Calculated properties

SCAN predicts that TmPt3 [Pm-3m] (remark: 4f moments left out) has a magnetic moment of 0.00 μB/atom.
DFT (r2SCAN) gives pyrochlore Ti₂Y₂O₇ (remark: the highest of several) a LO phonon frequency at Γ of 732 cm⁻¹.
rVV10 gives layered perovskite TiSr₂O₄ a formation energy from the elements of -3.29 eV/atom. Measurements on it find a formation enthalpy of -2288 kJ/mol (298 K, Kubaschewski's thermochemical tables).
rev-vdW-DF2 predicts that spinel Rh₂CuS₄ [Fd3̄m, No. 227] has a V/N of 16.9 Å³/atom. Measurements on it find a volume of 16.76 Å³/atom (diffraction).
r2SCAN0 predicts that spinel Cr₂MgO₄ has a lattice constant a of 8.294 Å. Experimentally, it has a = 8.333 Å (picrochromite, spinel, 299 K, X-ray diffraction).
B3LYP gives β-HfB₂O₅ a V/N of 8.7 Å³/atom.
r2SCAN0 predicts that cementite (Fe₃C) has a lattice constant a of 5.252 Å, a cell parameter along the b axis of 6.599 Å and a lattice parameter c of 4.862 Å. Measurements on it find a = 5.084, b = 6.756, c = 4.517 Å (300 K, diffraction, on the paper's own axes).
r2SCAN+D3 predicts that covellite CuS has a formation energy from the elements of -0.27 eV/atom. Measurements on it find a formation enthalpy of -53.1 kJ/mol (298 K).